rVV10 run on Ir1 Pd1 Zr6 (I4/mmm) finished: enthalpy of formation = -0.4 eV/atom
PET-OMat-S (machine-learned potential) run on Br6 Ti1 Y1 (R3) (remark: doubtful: it includes the strain energy of another functional's geometry) finished: enthalpy of formation = -1.7 eV/atom
GGA-PBEsol run on Be3Zn2S3Se2 (R3m) finished: enthalpy of formation = -0.8 eV/atom
rev-vdW-DF2 run on Mo4Al (I4/m) (remark: doubtful: it includes the strain energy of another functional's geometry) finished: enthalpy of formation = -0.1 eV/atom
rVV10 run on Ag1 C2 N3 (Cmcm) (remark: doubtful: it relaxed to a cell whose proportions differ from the given one's by over 8%) finished: enthalpy of formation = 0.3 eV/atom
GGA-PBEsol run on BaTeF6 (Fm-3m) finished: enthalpy of formation = -2.8 eV/atom
GGA-PBEsol run on Al1 C1 Ta2 (R3̄m) finished: enthalpy of formation = -0.5 eV/atom
HSE06 hybrid DFT run on Pd3 Pt1 (I4/mmm) finished: enthalpy of formation = 0.0 eV/atom
PET-MAD-S 1.6 (machine-learned potential) run on Pt1 Sn1 Ti6 (Pm3̄) finished: enthalpy of formation = -0.5 eV/atom
r2SCAN meta-GGA run on Hf1 La1 O6 Sb1 (P312) finished: enthalpy of formation = -3.0 eV/atom
HSE06 hybrid DFT run on NiB (I41/amd) (remark: doubtful: it includes the strain energy of another functional's geometry) finished: enthalpy of formation = -0.2 eV/atom; vs expt.: NiB (Cmcm): formation enthalpy -46 kJ/mol (quoted from thermochemical reference data)
GGA-PBEsol run on K2NaVO8 (I-42m) finished: enthalpy of formation = -1.3 eV/atom
rVV10 run on C1 Nb1 Se2 Ta1 (P3m1) finished: enthalpy of formation = -0.8 eV/atom
PBEsol+D3(BJ) run on Al1 Li2 Se4 Tl1 (I4̄) finished: enthalpy of formation = -0.8 eV/atom
r2SCAN meta-GGA run on Al1 B1 N1 Sb1 (Pmm2) finished: enthalpy of formation = 0.0 eV/atom
HSE06 hybrid DFT run on Mg4Rh2SnGe (P-6m2) (remark: doubtful: it includes the strain energy of another functional's geometry) finished: enthalpy of formation = -0.6 eV/atom
r2SCAN meta-GGA run on ZrCuGa5 (P4/mmm) finished: enthalpy of formation = -0.3 eV/atom
HSE06 hybrid DFT run on Hf4 N3 (I4/mmm) (remark: doubtful: it includes the strain energy of another functional's geometry) finished: enthalpy of formation = -1.5 eV/atom
r2SCAN meta-GGA run on Bi1 O6 Sr2 Ta1 (Fm3̄m) finished: enthalpy of formation = -2.6 eV/atom
HSE06 hybrid DFT run on Mg4 Pb1 Pt2 Sn1 Sr2 (Amm2) finished: enthalpy of formation = -0.6 eV/atom
rev-vdW-DF2 run on N4 Ta1 Ti1 Zr2 (Pmm2) (remark: doubtful: it includes the strain energy of another functional's geometry) finished: enthalpy of formation = -1.7 eV/atom
optB88-vdW run on Ca1 Se5 Zn4 (I4̄m2) (remark: doubtful: it includes the strain energy of another functional's geometry) finished: enthalpy of formation = -0.9 eV/atom
r2SCAN meta-GGA run on Ga4 La2 Lu1 Zr3 (C222) finished: enthalpy of formation = -0.5 eV/atom
PET-OMat-S (machine-learned potential) run on HfWTi2C4 (Pmmm) finished: enthalpy of formation = -0.7 eV/atom
BLYP run on Sc4Zn3Ga (R-3m) (remark: doubtful: it includes the strain energy of another functional's geometry) finished: enthalpy of formation = -0.4 eV/atom
DFT-LDA run on ZrPtGe2 (P4/nmm) finished: enthalpy of formation = -0.7 eV/atom
r2SCAN+SOC run on Ge1 Na1 Sb1 (P6₃mc) finished: enthalpy of formation = -0.3 eV/atom
PET-OMat-S (machine-learned potential) run on Ru5Ge (P-3m1) finished: enthalpy of formation = 0.2 eV/atom
r2SCAN meta-GGA run on Al3 Cu1 Si2 Zr3 (P6̄2m) finished: enthalpy of formation = -0.7 eV/atom
HSE06 hybrid DFT run on MgLaNi4 (F-43m) (remark: doubtful: it includes the strain energy of another functional's geometry) finished: enthalpy of formation = -0.2 eV/atom
optB88-vdW run on Ag2LiRhH6 (P-3m1) finished: enthalpy of formation = 0.0 eV/atom
r2SCAN meta-GGA run on H6 Hf1 K2 (P6̄2m) finished: enthalpy of formation = -0.4 eV/atom